Simulation summary

the RPA on formation and cohesion (on r2SCAN's orbitals) run on Sc6ReAs2 (P-62m) finished: cohesive energy by the RPA = 4.89 eV per atom
r²SCAN run on MgTaN2 (Ama2) finished: magnetic moment = 0.00 μB per atom
r²SCAN run on Ba2Mn2Ni8Be5SiAs4 (I4/mmm) finished: volume = 14.5 Å³ per atom
r²SCAN run on Cd2Cr4TeS7 (R3m) finished: density = 4.57 g/cm³, energy above competing phases = 43 meV/atom, cohesive energy = 3.71 eV/atom
r²SCAN run on Ti2RuSi (Cmc2_1) finished: density = 6.35 g/cm³, energy above competing phases = 198 meV/atom, cohesive energy = 5.74 eV/atom, states at Fermi level = 0.43 per eV per atom
r²SCAN run on ScSi3 (Cmcm) finished: formation energy = -0.32 eV per atom
r²SCAN run on CaAg2S2(100) slab (I4_1/amd) finished: ionization energy = 5.24 eV
r2SCAN+rVV10 run on TlOsO3 (R-3) finished: net moment per magnetic atom with spins free to turn = 0.00 μB
GGA-PBEsol run on V9InSn2(111) slab (Cmcm) finished: surface energy = 2.07 J/m²
G0W0 with spin-orbit coupling run on Bi2O3 (R3) finished: calculated band gap = 4.04 eV; vs measured: Bi2O3 (α, monoclinic, P21/c): band gap = 2.85 eV
a photovoltaic cell's simulation (drift-diffusion, with HSE06's gap and AMSET on r2SCAN's bands) run on HgZnS2 (I-42d), light: 638, lifetime: 1, gap: HSE06, bands: semilocal finished: cell efficiency under the laser at 638 nm = 51.2 %, open-circuit voltage under the laser at 638 nm = 1.25 V, short-circuit current per watt under the laser at 638 nm = 493 mA/W, fill factor under the laser at 638 nm = 83 %
r²SCAN run on Mn3P2 (R32) finished: density = 4.21 g/cm³, energy above competing phases = 124 meV/atom, cohesive energy = 3.72 eV/atom; vs measured: Mn3P2 (phase not stated): density = 5.12 g/cm³ (291 K)
r2SCAN+rVV10 run on Li2HgTe2 (I-42d) finished: calculated band gap = 1.51 eV
r²SCAN run on Nb7Ge3 (Pnma) finished: density = 8.30 g/cm³, energy above competing phases = 34 meV/atom, cohesive energy = 6.09 eV/atom, states at Fermi level = 0.37 per eV per atom
r²SCAN run on Sc4TiN5 (I4/mmm) finished: bulk modulus = 226 GPa
r²SCAN run on Zr2TiN4 (Cmc2_1) finished: calculated band gap = 0.00 eV
r²SCAN run on YPaFe4 (F-43m) finished: shear modulus = 37 GPa, Young's modulus = 100 GPa
r²SCAN run on MnFeB2 (Amm2) finished: largest atomic moment = 2.47 μB, magnetisation = 1.55 T, size of the spin polarisation at Fermi level = 19 %, lead of parallel spins over the best other order = 43 meV per magnetic atom; vs measured: MnFeB2 (alloy, Pnma): saturation moment per atom = 0.6816 μB (magnetometry)
r²SCAN run on Cr4CoAlB4 (Pmm2), (111) surface finished: surface energy = 2.64 J/m²
r²SCAN run on LuB3O6 (Pca2_1) finished: electronic permittivity by r2SCAN = 3.35
r2SCAN+U run on MoSbO4 (Cc) finished: density = 5.81 g/cm³, energy above competing phases = 42 meV/atom
r2SCAN+rVV10 run on GaAlTeSe2 (Cc) finished: volume = 26.7 Å³ per atom
r²SCAN run on Zr3Cu5 (P1) finished: formation energy = -0.13 eV per atom
r²SCAN run on Sr2ZrSe4 (Cmmm) finished: formation energy = -2.00 eV per atom
r2SCAN+rVV10 run on LaNbS4 (Pnna) finished: volume = 23.3 Å³ per atom
r²SCAN run on BaHfAl (Pmmn) finished: volume = 34.4 Å³ per atom
r²SCAN run on Nb3NiSi2 (I4/mmm) (remark: the magnetic order is undecided) finished: largest atomic moment = 0.42 μB, magnetisation = 0.07 T, size of the spin polarisation at Fermi level = 37 %, lead of parallel spins over the best other order = 0.0 meV per magnetic atom
HSE run on HfTa3WB5O20 (I4_1md) finished: formation energy = -2.72 eV per atom
r²SCAN run on HfCrAs(11-21) slab (P-62m) finished: surface energy = 1.49 J/m²
r2SCAN+rVV10 run on rhombohedral HoOF finished: bulk modulus = 163 GPa
r2SCAN+U+rVV10 run on FeGeF7 (P2_1/m) finished: formation energy = -2.58 eV per atom
r²SCAN run on Ti6CN3(10-2) slab (P2_1/m) finished: work function = 4.44 eV